We ran TPSS on Bi5Au2 in I4/mmm, no. 139 (pressure: 8 GPa) and found that its volume per atom is 24 Å³ per atom. We ran AM05 on Cu3Ni in Cmmm, no. 65 (pressure: 1.5 GPa) and found that its volume per atom is 11 Å³ per atom. When Ni2CoGeSi2 in Pm, no. 6 is calculated with vdW-DF-cx, the volume per atom is 12 Å³ per atom. We ran LDA on FeZn2Si in Fm-3m, no. 225 (remark: not the ground state; doubtful) and found that its volume per atom is 12 Å³ per atom. When Mn2Na3RbF12 in P-4m2, no. 115 is calculated with PBE+U, the volume per atom is 15 Å³ per atom. When V3TiO8 in Pmmm, no. 47 is calculated with PET-OMat-S (machine-learned potential), the volume per atom is 10 Å³ per atom. We ran PBEsol on Co4NbTi in F-43m, no. 216 and found that its volume per atom is 12 Å³ per atom. We ran PBE on GaIn3O6 in R3, no. 146 (biaxial ε_∥ = -1.2%, (0001) plane) and found that its volume per atom is 12 Å³ per atom. When Ti3MoSi2Ge2 in Pmm2, no. 25 is calculated with PBEsol, the volume per atom is 15 Å³ per atom. We ran PBEsol on ScTaO4 in C2/c and found that its volume per atom is 11 Å³ per atom. When NbTaC2 in R-3m, no. 166 (biaxial ε_∥ = -1.5%, (0001) plane) is calculated with PET-OMat-S (machine-learned potential), the volume per atom is 11 Å³ per atom. We ran r²SCAN+SOC on BiSrO2Br in Cmcm, no. 63 and found that its volume per atom is 21 Å³ per atom. As measured, it has a volume of 20.88 Å³/atom (diffraction). When ScBiSTe2 in R3m, no. 160 is calculated with LDA, the volume per atom is 27 Å³ per atom. When Fe2AsCl in P-6m2, no. 187 is calculated with PET-OMat-S (machine-learned potential), the volume per atom is 17 Å³ per atom. When Bi2Sb4SeTe8 in Cm, no. 8 (biaxial ε_∥ = +3%, (100) plane) is calculated with r²SCAN+D3(BJ), the volume per atom is 34 Å³ per atom. We ran r²SCAN+D3(BJ) on AsTe in P6_3/mmc, no. 194 (starting from the NiAs-type structure) and found that its volume per atom is 25 Å³ per atom. We ran SCAN on Nb (pressure: 6 GPa) and found that its volume per atom is 17 Å³ per atom. When Nb (Im-3m) at ambient pressure is measured, the volume is 18.07 Å³/atom (diffraction). We ran r²SCAN on IrRhPt6 in P-6m2 (-3.6% biaxial strain in the (0001) plane) and found that its volume per atom is 14 Å³ per atom. We ran CHGNet 0.3.0 (machine-learned potential) on SiPbN2F2 in Cmmm, no. 65 (pressure: 7.5 GPa) and found that its volume per atom is 12 Å³ per atom. We ran PBEsol on Ga3NAs2 in I-4m2 and found that its volume per atom is 18 Å³ per atom. When rutile (TiO2) is calculated with PET-OMAD-S (machine-learned potential), the volume per atom is 10 Å³ per atom. When TiO2 (P42/mnm) is measured, the volume is 10.39 Å³/atom (300 K, diffraction). When HfSnGe2 in R3m, no. 160 is calculated with vdW-DF2, the volume per atom is 32 Å³ per atom. We ran MACE-MPA-0 (machine-learned potential) on LaScTa2Se8 in Cm and found that its volume per atom is 28 Å³ per atom. We ran PET-OMAD-S (machine-learned potential) on CuAu-ordered Ga2PAs in P-4m2, no. 115 (biaxial ε_∥ = +2%, (100) plane) and found that its volume per atom is 22 Å³ per atom. We ran MACE-MPA-0 (machine-learned potential) on Ta2NbC3 in P-3m1, no. 164 and found that its volume per atom is 11 Å³ per atom. We ran CHGNet 0.3.0 (machine-learned potential) on Ni2RuTiSi8 in Cmmm, no. 65 (pressure: 12 GPa) and found that its volume per atom is 13 Å³ per atom. We ran PET-MAD-S 1.6 (machine-learned potential) on InGaPAs in R3m and found that its volume per atom is 24 Å³ per atom. When Sn2CuAgNi4 in R-3m, no. 166 is calculated with PW91, the volume per atom is 14 Å³ per atom. We ran PBE+D3(BJ) on SnMgO2 in P4mm, no. 99 (pressure: 4 GPa) and found that its volume per atom is 15 Å³ per atom. We ran PBEsol on Fe3Pt2Ni3 in P4mm and found that its volume per atom is 12 Å³ per atom. We ran SevenNet-l3i5 (machine-learned potential) on Cr3Ti4N7 in C2/m, no. 12 and found that its volume per atom is 9 Å³ per atom. When Nb2PbO6 in R3, no. 146 (biaxial ε_∥ = +0.5%, (0001) plane) is calculated with PET-OMAD-S (machine-learned potential), the volume per atom is 14 Å³ per atom. Measurements on unstrained Nb2PbO6 (R3m) find a volume of 13.62 Å³/atom (diffraction).